Formula & Space group & System & Functional & Theoretical E$_{g}$ (DD-RSH-CAM) [eV] & lab value \\
\hline
CuAu-ordered GaAs$_{0.5}$P$_{0.5}$ & - & against: water & DD-RSH-CAM & 1.91 & GaAs0.5P0.5 (alloy, F-43m): band gap 2.0 eV (300 K) \\
LiInSe2 & Pna21 & atoms: as cut & DD-RSH-CAM & 3.30 & band gap 2.83 eV (300 K, UV-vis-NIR transmission) \\
tetragonal AlCd$_{2}$AgS$_{4}$ & I$\bar{4}$2m & - & DD-RSH-CAM & 3.14 & - \\
orthorhombic LaSi$_{3}$N$_{5}$ & P2$_{1}$2$_{1}$2$_{1}$ & - & DD-RSH-CAM & 5.42 & optical gap 4.5 eV (as the onset of absorption, at an unstated temperature, by diffuse reflectance) \\
orthorhombic Zn$_{2}$BaO$_{3}$ & Immm & - & DD-RSH-CAM & 4.41 & - \\
tetragonal Ga$_{2}$Sr$_{3}$O$_{6}$ & I4/mmm & - & DD-RSH-CAM & 4.34 & - \\
rhombohedral SnRbF$_{3}$ & R$\bar{3}$ & - & DD-RSH-CAM & 6.95 & - \\
chalcopyrite AlCuSe$_{2}$ & - & - & DD-RSH-CAM & 3.08 & band gap 2.61 eV (diffuse reflectance) \\